First-principles data

hcp Al, +1.6% strain applied along the [0001] axis / r2SCAN meta-GGA (remark: doubtful: the k-mesh, or the interpolation on it, may be too coarse) / atomic volume: 16.1 Å³/atom; vs lab value: unstrained Al (Fm-3m): volume 16.60 Å³/atom (diffraction)
C10H12N2O8S2 (space group P-1), at 1 GPa / HSE06+D3(BJ) / atomic volume: 9.8 Å³/atom; vs lab value: C10H12N2O8S2 (P-1) at ambient pressure: volume 10.53 Å³/atom (diffraction)
Sr2Cu2ZrSe5 (space group C2/m), +1.5% uniaxial strain along [010] / r2SCAN meta-GGA / atomic volume: 23.7 Å³/atom
intermetallic CrAl3 (space group I4/mmm, No. 139), -2% strain applied along the [001] axis / r2SCAN meta-GGA (remark: not the ground state; doubtful) / atomic volume: 14.6 Å³/atom
gold copper bismuth oxide Au2CuBiO4 (space group P1, No. 1) / DFT (PBEsol) / atomic volume: 15.9 Å³/atom
Sr4PBiSe (space group I4mm) / revTPSS / atomic volume: 37.5 Å³/atom
magnesium cadmium mercury selenide MgCdHg2Se4 (space group P3m1, No. 156), P3m1 chemical order, 30% hetero-pairs / PET-OMat-S (machine-learned potential) / atomic volume: 29.6 Å³/atom
molybdenum germanide Mo5Ge3 (space group I4/mcm, No. 140), +0.75% strain applied along the [001] axis / PET-OMAD-S (machine-learned potential) / atomic volume: 14.8 Å³/atom